| crystal | space group | case | measured | theory | cell volume per atom [Å3/atom] |
|---|---|---|---|---|---|
| intermetallic Hf3PtCu2Zn3 | P-62m, #189 | - | - | r2SCAN | 16.2 |
| hexagonal ZnTe | P63mc, #186 | under biaxial strain of -0.8% in the (10-10) plane | unstrained ZnTe (P63mc): volume 27.59 Å³/atom (diffraction) | r2SCAN | 28.3 |